BaPrSn2S6 (Pmc21): theory against experiment

### Volume
| source | value | notes |
|---|---|---|
| r2SCAN | 24.62 Å³/atom | calculated |
| expt. | 24.01 Å³/atom | 293 K, diffraction |